## tetragonal RbN3 [P4/mmm], with the lattice vectors of CsN3
hybrid DFT (HSE06) results
calculated direct band gap: 4.884 eV

## trigonal In5GaAs3P3 [P3m1]
hybrid DFT (HSE06) results
calculated direct band gap: 0.717 eV

## cubic Rb3RhH6 [Fm-3m], [110] axis strained by -2.4%, remaining dimensions unchanged
WC results
calculated direct band gap: 3.058 eV

## Ga2AlPAs2 [P3m1], +1.5% biaxial strain in the (0001) plane, other dimensions held
GW (G0W0 from r2SCAN) results
calculated direct band gap: 1.988 eV

## trigonal MgZn3S4 [P3m1]
hybrid DFT (HSE06) results
calculated direct band gap: 3.520 eV
measured: Zn0.75Mg0.25S (alloy, P63mc): band gap = 3.95 eV (film, 300 K, optical transmission)

## rhombohedral In3Ga4P6As [R3m], biaxially strained by +1.5% in the (0001) plane
DSH results
calculated direct band gap: 1.502 eV

## tetragonal Pb3SnSeTe3 [P4/mmm]
HISS+SOC results
calculated direct band gap: 0.427 eV

## orthorhombic Cd3Zn2Se2Te3 [Imm2], biaxially strained by +1% in the (010) plane
hybrid DFT (HSE06) results
calculated direct band gap: 1.422 eV
E_strain: 1.504 meV atom⁻¹
average in-plane stress (tensile positive): 0.797 GPa

## monoclinic KSnH [P2_1/m]
rev-vdW-DF2 results
calculated direct band gap: 0.439 eV

## tetragonal KAg2PSe4 [I-42m]
HSEsol results
calculated direct band gap: 1.839 eV

## alpha-AgGaO2 [R-3m]
DD-r2SCANH results
calculated direct band gap: 3.681 eV
measured: AgGaO2 (β, Pna21): band gap = 2.1 eV

## monoclinic K2CaIBr3 [Cm], +1% [010] uniaxial strain
DD-RSH-CAM results
calculated direct band gap: 6.228 eV

## monoclinic PbCdSn2Se4 [C2/m], biaxially strained by +3% in the (010) plane
DSH+SOC results
calculated direct band gap: 0.781 eV

## Sr2Ge4Sb3As [Cm], on the lattice of Sr2Sn4Sb3As
hybrid DFT (HSE06) results
calculated direct band gap: 0.254 eV

## orthorhombic BaZnO2 [Cmcm], biaxially strained by -0.5% in the (001) plane
DFT (r2SCAN) results
calculated direct band gap: 2.874 eV

## orthorhombic ZrTiGe2O8 [Immm]
GW (G0W0 from PBE) results
calculated direct band gap: 3.077 eV

## rhombohedral Pb3Sn2S3Se2 [R3m], at 2 GPa
DFT (r2SCAN) results
remark: doubtful: the gap is so narrow that the bands may be crossed or inverted
calculated direct band gap: 0.072 eV

## orthorhombic HgCd3Se2Te2 [Amm2], with the lattice vectors of PbCd3Se2Te2
RS-DDH results
calculated direct band gap: 0.727 eV

## Mg3VO4 [P2/c]
GW (G0W0 from r2SCAN) results
calculated direct band gap: 3.287 eV

## MgZnO2 [P3m1], +1.5% uniaxial strain along [0001]
DFT (r2SCAN) results
calculated direct band gap: 2.276 eV
measured: MgZnO2 (alloy, P63mc): band gap = 4.5 eV (film)

## Ba2ZrTiO6 [Fm-3m], -1.5% uniaxial strain along [111]
hybrid DFT (HSE06) results
calculated direct band gap: 3.810 eV

## rhombohedral In2Ga5P3As4 [R3m]
AK13 results
calculated direct band gap: 1.435 eV

## trigonal YAlN2 [P3m1], -1.5% [1-100] uniaxial strain
GW (G0W0 from r2SCAN) results
calculated direct band gap: 3.668 eV

## rhombohedral In3Ga5P2As6 [R3m], biaxially strained by -0.8% in the (0001) plane
CAM-B3LYP results
calculated direct band gap: 2.986 eV
E_strain: 1.603 meV atom⁻¹
average in-plane stress (tensile positive): -1.348 GPa